Calculated properties

compound	symmetry	lab value	functional	volume [Å³ per atom]
CuGaS2	P3m1	CuGaS2 (I-42d): volume = 18.72 Å³/atom (diffraction)	PBEsol	18
Pb2SSe	R3m	-	LDA	26